How well do first-principles methods describe LuNi4P2 (P42/mnm)?

Band gap. In the lab it is 0 eV (a metal, no gap). Calculations give 0.00 eV with SCAN, 0.00 eV with DFT (LDA), 0.00 eV with DFT-PBE, 0.00 eV with DFT-PBEsol and 0.00 eV with DFT (r2SCAN).

Lattice constant c. Measurements give 3.583 Å (polycrystal, powder X-ray diffraction). Calculations give 3.58 Å with DFT-PBE and 3.545 Å with DFT-PBEsol.

Lattice constant a. In the lab it is 7.047 Å (polycrystal, powder X-ray diffraction). Calculations give 6.941 Å with DFT-PBEsol and 7.024 Å with DFT-PBE.

Debye temperature. Measurements give 420.5 K (polycrystal, calorimetric, T^3 term of the heat capacity below 10 K). Calculations give 439 K with DFT (r2SCAN).